DFT results

Formula  Space group  Theory  Result  experiment
Li2PRbS4  No. 121  DFT-PBEsol  theoretical band gap 2.3 eV  -
GaO4P  No. 82  HISS  theoretical direct band gap 8.127 eV  GaO4P (P3121): band gap 7.1 eV